Formula & Symmetry & System & measured & Theory & Remark & Result \\
\hline
AgBC4N4 & P-43m & Cu substituting for B, 1 in 4 & - & DFT (PBEsol) & doubtful & computed widest gap near the Fermi level 1.719 eV \\
Ba2LaRuO6 & R-3 & - & Ba2LaRuO6 (P-1): ordered moment = 1.96 μB (powder, for Ru, neutron diffraction) & HSE06 hybrid DFT & not the ground state & computed widest gap near the Fermi level 2.261 eV; computed gap between filled and empty levels 2.261 eV; largest spin moment on one atom 1.904 μB \\
beta-TaNO & P21/c & Zr substituting for Ta, 1 in 8 & undoped TaNO (P21/c): band gap = 2.5 eV (approximate value) & vdW-DF3-opt2 & - & computed widest gap near the Fermi level 1.945 eV; computed gap between filled and empty levels 0.000 eV \\
K2HSBr & P21/m & neutral S vacancy, 40-atom cell & - & DD-RSH-CAM & - & computed widest gap near the Fermi level 5.993 eV; computed gap between filled and empty levels 5.993 eV \\